With PBE, we obtain for orthorhombic NbMnB2 in No. 38 a magnetization M of 0.46 μB/atom.
Calculations on β-iron monoboride in No. 62 with LDA yield a magnetization M of 0.62 μB/atom. As measured, FeB (Pnma) has a saturation moment per atom of 0.56 μB (extrapolated to 0 K).
Calculations on the (001) facet of hübnerite (manganese tungsten oxide) (film 5.0 angstroms in thickness) with PBEsol yield a magnetization M of 0.83 μB/atom.
Calculations on the (101) surface of L10 NiFe in P4/mmm (4.1 Å film) with PBE yield a magnetization M of 1.74 μB/atom.
Calculations on the (110) facet of cubic gadolinium(III) nitride (GdN) in No. 225 (film 8.7 angstroms in thickness) with PBEsol yield a magnetization M of 3.50 μB/atom.
Calculations on a sheet of 1T-CrTe2 in P-3m1 (2 layers) with PBEsol yield a magnetization M of 0.83 μB/atom.
With PBEsol, we obtain for monoclinic HfVO4 (001) in No. 14 (film 5.1 angstroms in thickness) a magnetization M of 0.17 μB/atom.
With LDA, we obtain for a sheet of MnPS3 in C2/m (2 layers) (remark: not the ground state) a magnetization M of 0.98 μB/atom.
Calculations on the (10-10) surface of RbFeMo2O8 in P-3m1 (9.7 Å film) with PBEsol+U yield a magnetization M of 0.42 μB/atom.
With HSE06, we obtain for Cs2KCrF6 in Fm-3m a magnetization M of 0.30 μB/atom.
Calculations on tetragonal VNbO4 in No. 119 with PBE yield a magnetization M of 0.31 μB/atom.
With PBEsol, we obtain for rhombohedral CdCoSn2O6 in No. 146 a magnetization M of 0.30 μB/atom.
With WC, we obtain for orthorhombic Mn2CuAl in No. 47 a magnetization M of 1.32 μB/atom.
Calculations on tetragonal ordered EuSe0.5S0.5 in No. 123 with PBE yield a magnetization M of 3.50 μB/atom.
Calculations on a (001) film of Fe2Co (about 12 Å thick ({110} on the underlying cubic axes), with Mo for the outermost Fe) with PBEsol yield a magnetization M of 1.36 μB/atom.
Calculations on the (100) facet of orthorhombic dicobalt carbide (Co2C) in No. 58 (film 6.5 angstroms in thickness) with WC yield a magnetization M of 0.31 μB/atom.
Calculations on monoclinic cesium trichlorochromate(II) (CsCrCl3) in No. 12 with PBEsol (remark: not the ground state) yield a magnetization M of 0.80 μB/atom.
Calculations on monoclinic Pt2Ni3 (001) in No. 12 (film 12.6 angstroms in thickness) with PBE yield a magnetization M of 0.59 μB/atom.
Calculations on orthorhombic MgCuO2 (100) in No. 31 (film 5.0 angstroms in thickness) with PBEsol yield a magnetization M of 0.25 μB/atom.
Calculations on bcc Fe in Im-3m with r2SCAN+rVV10 yield a magnetization M of 2.61 μB/atom. Measurements on it find a saturation moment per atom of 2.2 μB (bcc).
Calculations on rhombohedral KGdO2 (11-20) in No. 166 (film 7.0 angstroms in thickness) with PBEsol yield a magnetization M of 1.75 μB/atom.
Calculations on a two-dimensional (2D) nanosheet of tetragonal Fe2AsCl in No. 99 (1-layer-thick film) with LDA yield a magnetization M of 1.20 μB/atom.
Calculations on hexagonal CsVBr3 (11-20) in No. 194 (film 7.5 angstroms in thickness) with PBE (remark: not the ground state) yield a magnetization M of 0.60 μB/atom.
With LDA (VWN), we obtain for L12 MnPt3 in No. 221 a magnetization M of 1.04 μB/atom. Measurements on MnPt3 (Pm-3m) find a saturation moment per atom of 1.03 μB (Cu3Au type, 77 K).